Calculated properties

Calculations on Sr3SnI8 [P3m1] with rev-vdW-DF2 yield a calculated density of 4.391 g/cm3, an average nearest-neighbor distance of 3.263 Å, a cell length a of 4.680 Å, a cell length c of 27.85 Å and a Sr-site bond length averaged over the 6 nearest neighbours of 3.273 Å.

Calculations on chalcopyrite AgGaTe2 with r2SCAN yield a calculated density of 5.860 g/cm3, an average nearest-neighbor distance of 2.679 Å, a cell length a of 6.357 Å, a cell length c of 12.14 Å and an Ag-site bond length averaged over the 4 nearest neighbours of 2.783 Å. Experimentally, it has a density of 6.05 g/cm³ (chalcopyrite, X-ray) and a = 6.301, c = 11.96 Å (chalcopyrite, 298 K).

Calculations on LuInN2 [P3m1] with LDA yield a calculated density of 8.574 g/cm3, an average nearest-neighbor distance of 2.153 Å, a cell length a of 3.617 Å, a cell length c of 5.433 Å and a Lu-site bond length averaged over the 4 nearest neighbours of 2.162 Å.

With PBE, we obtain for BiNbTe5 [Pm] a calculated density of 4.161 g/cm3, an average nearest-neighbor distance of 2.702 Å, a cell length a of 7.442 Å, a unit-cell parameter b of 5.962 Å, a cell length c of 8.552 Å and a conventional-cell β of 98.70 deg.

With r2SCAN, we obtain for AuAlSSe [Cc] a calculated density of 6.017 g/cm3, an average nearest-neighbor distance of 2.323 Å, a cell length a of 8.729 Å, a unit-cell parameter b of 9.050 Å, a cell length c of 6.390 Å and a conventional-cell β of 132.9 deg.

With PBEsol, we obtain for GeSiO4 [C222_1] a calculated density of 2.947 g/cm3, an average nearest-neighbor distance of 1.666 Å, a cell length a of 10.00 Å, a unit-cell parameter b of 10.01 Å, a cell length c of 7.415 Å and a Ge-site bond length averaged over the 4 nearest neighbours of 1.750 Å.

Calculations on antiperovskite La3InN [Pm-3m] with PBE yield a calculated density of 6.676 g/cm3, an average nearest-neighbor distance of 2.782 Å, a cell length a of 5.139 Å and a N-site bond length averaged over the 6 nearest neighbours of 2.569 Å. As measured, it has a density of 6.821 g/cm³ (cubic, calculated from X-ray lattice parameter) and a = 5.102 Å (single crystal, single-crystal diffraction).

With PBEsol, we obtain for YFeSi [P4/nmm] a calculated density of 5.583 g/cm3, an average nearest-neighbor distance of 2.487 Å, a cell length a of 3.992 Å, a cell length c of 6.451 Å and a Fe-site bond length averaged over the 4 nearest neighbours of 2.304 Å. Experiment gives it c = 6.8 Å (powder).

Calculations on A15 Ta3Au [Pm-3n] (+1.5% biaxial strain in the (001) plane) with PBEsol yield a calculated density of 17.33 g/cm3, an average nearest-neighbor distance of 2.671 Å, a minimum distance from Au to its nearest neighbors of 2.887 Å, a largest Au–ligand distance in the first coordination shell of 2.934 Å and an out-of-plane strain normal to (001) of -0.785 %.

Calculations on MgCdCo4O6 [P3m1] with PBE yield a calculated density of 5.126 g/cm3, an average nearest-neighbor distance of 1.985 Å, a cell length a of 3.293 Å, a cell length c of 16.16 Å and a Co-site bond length averaged over the 4 nearest neighbours of 1.986 Å.

Calculations on CdZn4Te5 [I-4m2] with LDA yield a calculated density of 5.954 g/cm3, an average nearest-neighbor distance of 2.622 Å, a cell length a of 4.299 Å, a cell length c of 30.54 Å and a Te-site bond length averaged over the 4 nearest neighbours of 2.638 Å.

Calculations on LiZn [Pm-3m] with LDA yield a calculated density of 4.553 g/cm3, an average nearest-neighbor distance of 2.578 Å, a cell length a of 2.977 Å and a minimum nearest-neighbour distance for Zn of 2.578 Å.

With rVV10, we obtain for Ge2Ga2Te5 [P-3m1] a calculated density of 5.961 g/cm3, an average nearest-neighbor distance of 2.884 Å, a cell length a of 4.198 Å, a cell length c of 16.84 Å and a Te-site bond distance averaged over the first neighbor shell of 2.985 Å.

Calculations on Al3GaO6 [R3] with PBEsol yield a calculated density of 4.631 g/cm3, an average nearest-neighbor distance of 1.873 Å, a cell length a of 4.832 Å, a cell length c of 13.12 Å and a Ga-site bond length averaged over the 3 nearest neighbours of 1.910 Å.

Calculations on Cu3In [P-3m1] with PBEsol yield a calculated density of 8.816 g/cm3, an average nearest-neighbor distance of 2.558 Å, a cell length a of 2.844 Å, a cell length c of 8.212 Å and a Cu-site bond length averaged over the 12 nearest neighbours of 2.713 Å.

With PBEsol, we obtain for CdHgSe2 [P3m1] a calculated density of 6.823 g/cm3, an average nearest-neighbor distance of 2.647 Å, a cell length a of 4.329 Å, a cell length c of 7.062 Å and a Se-site bond length averaged over the 4 nearest neighbours of 2.650 Å.

With PBEsol, we obtain for Hf2TiC2N [P-3m1] a calculated density of 10.92 g/cm3, an average nearest-neighbor distance of 2.226 Å, a cell length a of 3.173 Å, a cell length c of 7.722 Å and a Ti-site bond length averaged over the 6 nearest neighbours of 2.208 Å.

Calculations on Ti4C3 [R-3m] with PBEsol yield a calculated density of 4.371 g/cm3, an average nearest-neighbor distance of 2.063 Å, a cell length a of 3.515 Å, a cell length c of 24.23 Å and a Ti-site bond length averaged over the 4 nearest neighbours of 2.113 Å.

With PBEsol, we obtain for CaHfAu2Sn4 [P4/mmm] a calculated density of 10.36 g/cm3, an average nearest-neighbor distance of 3.070 Å, a cell length a of 4.525 Å, a cell length c of 8.511 Å and an Au-site bond length averaged over the 12 nearest neighbours of 3.138 Å.

With PBE, we obtain for ScIn2AlN4 [P-42m] a calculated density of 5.241 g/cm3, an average nearest-neighbor distance of 2.018 Å, a cell length a of 4.872 Å, a cell length c of 4.774 Å and an In-site bond length averaged over the 4 nearest neighbours of 2.179 Å.

With PBEsol, we obtain for Sr2RuPbO6 [I4/m] a calculated density of 6.989 g/cm3, an average nearest-neighbor distance of 2.106 Å, a cell length a of 5.696 Å, a cell length c of 8.486 Å and a Pb-site bond length averaged over the 6 nearest neighbours of 2.261 Å.

With rev-vdW-DF2, we obtain for MgPbO2 [P4mm] a calculated density of 6.250 g/cm3, an average nearest-neighbor distance of 2.104 Å, a cell length a of 3.993 Å, a cell length c of 4.392 Å and a Pb-site bond length averaged over the 4 nearest neighbours of 2.344 Å.

Calculations on Rb2AgBiCl6 [Fm-3m] with r2SCAN yield a calculated density of 3.765 g/cm3, an average nearest-neighbor distance of 2.897 Å, a cell length a of 10.73 Å and a Bi-site bond length averaged over the 6 nearest neighbours of 2.697 Å.

With LDA, we obtain for hexagonal-diamond Ge (P = 1.5 GPa) a calculated density of 5.518 g/cm3, an average nearest-neighbor distance of 2.418 Å and a minimum nearest-neighbour distance for Ge of 2.418 Å. Experiment gives Ge (diamond, Fd-3m) at ambient pressure a density of 5.32 g/cm³ (298 K).